First-principles data

We ran AM05 on Co in Fm-3m and found that its DOS within ~0.4 eV of EF is 1.149 states/eV per atom, its degree of spin polarisation around EF is -62.57 % and its maximum local spin moment is 1.610 μB. Experiment gives Co (cubic close-packed (fcc), nanocrystalline, Fm-3m) an ordered moment of 1.8 μB (film, 21.6 nm, for Co, 300 K, SQUID magnetometry). We ran N12 on Yb5Cu2Cd in I4/mcm and found that its DOS within ~0.4 eV of EF is 0.573 states/eV per atom. We ran r2SCAN+rVV10 on monoclinic Co3Si2Zr in C2/m, No. 12 and found that its DOS within ~0.4 eV of EF is 0.629 states/eV per atom. We ran HSE06 hybrid DFT on an iridium substitutional in hexagonal close-packed Ni (doped with 6.25% iridium) (remark: doubtful: the cell isn't fully relaxed) and found that its DOS within ~0.4 eV of EF is 0.287 states/eV per atom, its degree of spin polarisation around EF is -23.28 %, its net magnetic moment of the simulation cell (spin only) is 14.53 μB and its maximum local spin moment is 1.181 μB. When cubic Cu4IrTa in F-43m, No. 216 is calculated with mBEEF, the DOS within ~0.4 eV of EF is 0.332 states/eV per atom. We ran vdW-DF-cx on monoclinic Ge5Sn in P2_1/m, No. 11 and found that its DOS within ~0.4 eV of EF is 0.068 states/eV per atom. We ran HISS on tetragonal Ir9V2Zn in P4/mmm, No. 123 and found that its DOS within ~0.4 eV of EF is 0.488 states/eV per atom. When B2 AlRh in Pm-3m, No. 221 is calculated with WC, the DOS within ~0.4 eV of EF is 0.353 states/eV per atom.